Simulation summary

Within r2SCAN meta-GGA, MgSi3C2N2 in No. 31 is found to have a shear modulus of 141 GPa and a Young's modulus of 345 GPa.

LiNi7O8 in Fm-3m was studied in r2SCAN meta-GGA, where its energy of formation equals -1.26 eV per atom.

Mn3Co3GeSiP in No. 174 was studied in r2SCAN meta-GGA, where its energy of formation equals -0.43 eV per atom.

intermetallic FeCo3 in No. 194 was studied in r2SCAN meta-GGA, where its energy of formation equals 0.06 eV per atom.

Within HSE06 hybrid DFT, Zn2SiS2 in No. 44 is found to have a volume of 20.1 Å³ per atom.

Cd2SbAs in P21/c was studied in r²SCAN+rVV10, where its shear modulus equals 22 GPa and its Young's modulus equals 59 GPa.

TlBiS2 in R-3m was studied in optB86b-vdW, where its net moment equals 0.00 μB per atom.

Within r2SCAN meta-GGA, MgTaVCoIr2Sb3 in Cm is found to have a bulk modulus of 158 GPa.

Within time-dependent r²SCAN, MoTc2C2 (molybdenum technetium carbide) in No. 187 is found to have a main peak of electron energy loss by TDDFT of 28.4 eV.

Within G0W0@r²SCAN, ScNb in Pm-3m is found to have a lifetime of electrons at 2 eV by G0W0 of 3.8 fs, an inelastic mean free path of electrons at 2 eV by G0W0 of 1.5 nm, an inelastic mean free path of electrons at 5 eV by G0W0 of 0.4 nm, a lifetime of holes at 2 eV by G0W0 of 2.5 fs and an inelastic mean free path of holes at 2 eV by G0W0 of 0.7 nm.

Within DD-RSH-CAM with spin-orbit coupling, Al2Ti2SnGeSiO13 in No. 143 is found to have a computed excess of the least direct gap over the band gap by DD-RSH-CAM of 0.11 eV.

Within r²SCAN+rVV10, KCuSiTe3 in No. 198 is found to have a computed band gap of 1.31 eV.

Ni5MnTi2O12 (nickel manganese titanium oxide) in No. 146 was studied in r²SCANh, where its energy of formation equals -2.04 eV per atom.

Within r²SCAN+rVV10, the (10-1) face of Sr4Sb2Se in No. 9 (remark: perhaps lowered by a distortion) is found to have a surface energy of 0.73 J/m².

rhombohedral perovskite mercury titanate in No. 167 was studied in r2SCAN meta-GGA, where its energy of formation equals -2.08 eV per atom.

GdTiMoO6 in P21/c was studied in r²SCAN+U, with HSE06's ε∞, where its highest vibration at Γ, with the longitudinal shift equals 845 cm⁻¹ and its largest principal refractive index equals 2.39.

BeSiN2 in Pmc21 was studied in r2SCAN meta-GGA, where its computed band gap equals 5.69 eV.

PtTiO4 (platinum titanium oxide) in No. 65 (temperature: 300) was studied in Boltzmann equation in r²SCAN+U, where its mean lattice thermal conductivity at 300 K by the Boltzmann equation in r2SCAN+U equals 27.12 W/(m K), its lattice thermal conductivity in its worst direction at 300 K by the Boltzmann equation in r2SCAN+U equals 17.67 W/(m K), its ratio of the best direction's lattice thermal conductivity to the worst's at 300 K by the Boltzmann equation in r2SCAN+U equals 2.55, its mean width of the phonons, as a share of their frequency, at 300 K by the Boltzmann equation in r2SCAN+U equals 1.98 % and its share of the lattice thermal conductivity that is tunnelling between modes at 300 K by the Boltzmann equation in r2SCAN+U equals 1.41 %.

Within r²SCAN+U, with HSE06's ε∞, PbBiFeHfO6 in R3 is found to have a largest longitudinal piezoelectric voltage coefficient of 71.2 mV m/N, a largest coupling of a longitudinal thickness vibration of 25.7 %, a largest coupling of a shear thickness vibration of 30.0 % and a largest harvesting figure e31,f²/ε of 15.6 GPa.

SrPt2Ge2 in I4/mmm was studied in r2SCAN meta-GGA, where its volume equals 20.1 Å³ per atom.

Within r²SCAN with independent particles and HSE06's gap, at long wavelengths, Ba4HfTi3O12 (barium hafnium titanium oxide) in No. 107 is found to have a long-wave birefringence by independent particles of 0.029 and a long-wave refractive index by independent particles of 2.18.

Within HSE06 hybrid DFT, TlAlSe2 (thallium aluminum selenide) in No. 140 (carriers: both) is found to have a complexity factor of the holes in HSE06 of 3.3, an assured complexity factor of the holes in HSE06 of 3.3, a least vertical distance from the holes' band to the next, near its edge, in HSE06 of 0.60 eV and a mean mass of the heavier carrier in HSE06 of 0.50 mₑ.

Within r2SCAN meta-GGA, K4RuF6 (potassium ruthenium fluoride) in No. 167 is found to have a computed band gap of 2.46 eV.

Measurements on CdIn2S4 (Fd-3m) find a volume of 22.48 Å³/atom (diffraction). CdIn2S4 in Fd-3m was studied in r2SCAN meta-GGA, where its volume equals 23.2 Å³ per atom.

Within r²SCAN+rVV10, the (101) face of (BF3)(CF4)2(ClO2F) in No. 1 is found to have a surface energy of 0.07 J/m².

Ta2Zn3Al14Si (tantalum zinc aluminum silicide) in No. 166 was studied in r2SCAN meta-GGA, where its density equals 5.12 g/cm³, its energy above competing phases equals 112 meV/atom, its cohesive energy equals 3.80 eV/atom and its states at Fermi level equals 0.42 per eV per atom.

The (121) face of intermetallic TaMo3 in No. 71 was studied in r2SCAN meta-GGA, where its surface energy equals 3.35 J/m².

The (103) surface of CuBe2BS4 in I-4 was studied in r²SCAN+rVV10, where its surface energy equals 0.90 J/m².

1T-titanium diselenide was studied in optB86b-vdW, where its energy of formation equals -1.15 eV per atom.

Within r2SCAN meta-GGA, Zr2Ir in I4/mcm is found to have a shear modulus of 34 GPa and a Young's modulus of 93 GPa.

GaAlO3 (gallium aluminum oxide) in No. 119 was studied in r2SCAN meta-GGA, where its net moment equals 0.00 μB per atom.

KZnAl2As3 (potassium zinc aluminum arsenide) in No. 131 (temperature: 300) was studied in Boltzmann equation in PET-MAD, on a structure that the potential relaxed and DFT didn't, where its mean lattice thermal conductivity at 300 K by the Boltzmann equation in a learned potential equals 2.95 W/(m K), its lattice thermal conductivity in its best direction at 300 K by the Boltzmann equation in a learned potential equals 3.17 W/(m K), its lattice thermal conductivity in its worst direction at 300 K by the Boltzmann equation in a learned potential equals 2.85 W/(m K), its ratio of the best direction's lattice thermal conductivity to the worst's at 300 K by the Boltzmann equation in a learned potential equals 1.11, its mean lattice thermal conductivity with one isotope of each element at 300 K by the Boltzmann equation in a learned potential equals 2.98 W/(m K) and its mean width of the phonons, as a share of their frequency, at 300 K by the Boltzmann equation in a learned potential equals 1.75 %.